First-principles data

Crystal	Symmetry	expt.	Method	Volume [Å³ per atom]
Li<sub>2</sub>MgS<sub>4</sub>Sn	I-4, tetragonal	-	r2SCAN meta-GGA	22.3
InNi<sub>2</sub>Th<sub>2</sub>	P4/mbm, tetragonal	-	r2SCAN meta-GGA	21.6
technetium mononitride	R3m, rhombohedral	-	r2SCAN meta-GGA	11.1
ferric oxide	Cm, monoclinic	Fe2O3 (R-3c): volume = 10.04 Å³/atom (diffraction)	r2SCAN meta-GGA	11.0
CrNi4Cu2Sb	I4/mmm	-	GGA-PBE	12.7
FeLu<sub>6</sub>Sb<sub>2</sub>	P-62m, hexagonal	volume = 24.87 Å³/atom (diffraction)	GGA-PBE	25.1
AgFSrTe	P4/nmm, tetragonal	-	r2SCANh	22.7
bismuth oxide	P6<sub>3</sub>mc, hexagonal	Bi2O3 (P-421c): volume = 16.91 Å³/atom (diffraction)	r2SCAN meta-GGA	15.2